DFT-PBEsol run on MgCdCuO3 (Cm) finished: formation energy from the elements = -1.34 eV/atom
DFT (r2SCAN) run on LiF (Fm-3m), neutral F vacancy, 32-atom cell finished: average outward displacement of the defect's nearest neighbors = 0.035 angstrom, maximum host-atom displacement Δr_max = 0.035 angstrom
PET-MAD-S 1.6 (machine-learned potential) run on TaWMoSi6 (Cm, monoclinic), neutral W antisite on the Si site (next to 2 Mo, 5 Si and 3 Ta), 27-atom simulation cell, with respect to the elemental phases finished: energy of formation = 2.48 eV
DFT-PBEsol run on Al2GaP2As(11-20) slab (P3m1, trigonal), 5.9 Å thick film finished: ionisation energy = 5.48 eV
DFT (LDA) run on InGaPSb (P3m1, trigonal), Pb incorporated on the In sublattice, 1-in-9 replacement finished: substitutional energy = 0.84 eV
r2SCAN+SOC run on Pt4Si3Ge (Pm, monoclinic) finished: electronic density of states near the Fermi level (within about 0.4 eV) = 0.239 states/eV per atom
PBE+D3 run on In3Ga3S2Se4 (Cm, monoclinic), 2D sheet, 1-layer finished: conduction band minimum below the vacuum level = 4.04 eV
DFT (LDA) run on Sr2BrCl2I (P-6m2) finished: calculated band gap Eg = 2.81 eV
DFT-PBE run on HfZrGe2O8 (I-4, tetragonal), neutral Ge vacancy (site 1 of 2), 24-atom simulation cell, with respect to the elemental phases finished: energy of formation = 10.42 eV
HSE06@PBE run on thortveitite-type indium disilicate(1 1 0) slab, 15.6 Å thick film finished: conduction band minimum below the vacuum level = 4.47 eV
DFT-PBEsol run on MgGe2O5 (P-1, triclinic) finished: calculated band gap Eg = 2.63 eV
DFT (LDA) run on AlN (aluminum nitride), Ge incorporated on the Al sublattice in a sheet, 1-in-16 replacement finished: substitutional energy = 3.43 eV
HSEsol run on TiSeTe, 2D sheet (remark: doubtful) finished: ionisation energy = 5.61 eV
DFT (LDA) run on titanium dioxide(B) (C2/m, monoclinic), (0 0 1) facet, 12.7 Å thick film finished: ionisation energy = 7.28 eV [measured: TiO2 (P42/mnm): ionisation energy = 7.36 eV (single crystal, (001) face, photoelectron spectroscopy)]
DFT (LDA) run on tetragonal WO3 (P4/ncc), Nb substituting for W, 1 in 8 finished: calculated energy separation between the highest filled and lowest empty states = 0.000 eV
PBE0@PBE run on InOBr (indium oxybromide) (Pmmn, orthorhombic), S incorporated on the Br sublattice, doped with 12.5% sulfur finished: calculated energy separation between the highest filled and lowest empty states = 2.369 eV, total magnetic moment per cell = 1 μ_B, largest atomic spin magnetic moment = 0.453 μ_B
DFT-PBEsol run on VTaC2(1 1 0) slab (P4/mmm, tetragonal), 4.3 Å thick film finished: surface formation energy = 1.82 J/m²
DFT-PBEsol run on RhPt (R-3m), (10-10) surface, 5.5 Å film finished: electronic density of states near the Fermi level (within about 0.2 eV) = 1.822 states/eV per atom
PBE0@PBE run on InGaZnO4 (IGZO) (R3m, rhombohedral), neutral O vacancy (next to 1 Ga and 3 In), 28 atoms/cell finished: calculated largest gap near EF = 1.651 eV, calculated energy separation between the highest filled and lowest empty states = 1.466 eV [measured: undoped InGaZnO4 (phase not stated): band gap = 3.4 eV]
DFT (r2SCAN) run on Al2GaB3N3P3 (P31m), (10-10) surface, 14.3 Å film (remark: doubtful: it includes the strain energy of another functional's geometry) finished: surface formation energy = 1.39 J/m²
DFT (r2SCAN) run on GeSi2C2Sn (I-4m2), (100) surface, 6.9 Å film finished: E_vac − EF = 4.57 eV
PBE+D3(BJ) run on GeP (germanium phosphide) (C2/m, monoclinic) finished: avg. interlayer spacing = 5.973 angstrom
hybrid DFT (HSE06) run on InTe (indium monotelluride) (C2/m, monoclinic), (0 1 0) facet, 8.9 Å thick film finished: calculated direct band gap = 1.202 eV [measured: bulk InTe (I4/mcm): band gap = 0.22 eV (polycrystal, optical absorption)]
hybrid DFT (HSE06) run on GeBi2Te4, 2D sheet, biaxially strained in-plane by +3% (remark: doubtful: the step to a band edge, which was taken from another method's bands, may not hold here) finished: ionisation energy = 5.04 eV